NpSn3 (Pm-3m): theory against experiment

### Volume
| source | value | notes |
|---|---|---|
| measured | 24.77 Å³/atom | diffraction |
| PET-OMat-S (machine-learned potential) | 25.34 Å³/atom | calculated |
| DFT-r2SCAN | 25.66 Å³/atom | calculated |
| DFT-HSE06 | 26.13 Å³/atom | calculated |
| DFT (LDA) | 23.19 Å³/atom | calculated |
| DFT-PBEsol | 23.8 Å³/atom | calculated |
| SevenNet-l3i5 (machine-learned potential) | 25.33 Å³/atom | calculated |
| optPBE-vdW | 25.76 Å³/atom | calculated |

### Lattice constant a
| source | value | notes |
|---|---|---|
| measured | 4.627 Å | diffraction |
| DFT-PBEsol | 4.566 Å | calculated |

### Band gap
| source | value | notes |
|---|---|---|
| measured | 0 eV | a metal, no gap |
| DFT-HSE06 | 0.00 eV | calculated |
| PBEsol+SOC | 0.00 eV | calculated |
| DFT-r2SCAN | 0.00 eV | calculated |
| DFT-PBEsol | 0.00 eV | calculated |
| optPBE-vdW | 0.00 eV | calculated |
| OFR2 | 0.00 eV | calculated |
| HISS | 0.00 eV | calculated |
| DFT (LDA) | 0.00 eV | calculated |